According to HSE06@PBE, the (11-20) surface of InGaN2 (P3m1) (5.0 Å film) has a calculated energy band gap of 1.63 eV. Experimentally, In0.5Ga0.5N (alloy, wurtzite, P63mc) has a band gap of 1.75 eV (film, 295 K, optical absorption).

At the PBE+D3(BJ) level, monoclinic MoWS2Te2 (Cm) shows a formation energy per atom of -0.53 eV/atom.

At the rev-vdW-DF2 level, a sheet of rhombohedral GeSb2Se2Te2 (R3m) (layer number N = 1) (remark: doubtful) shows an electron affinity χ of 4.93 eV.

At the DFT-PBE level, the (110) surface of B2 FeRh (Pm-3m) (10.6 Å film) shows a surface energy γ of 1.91 J/m^2.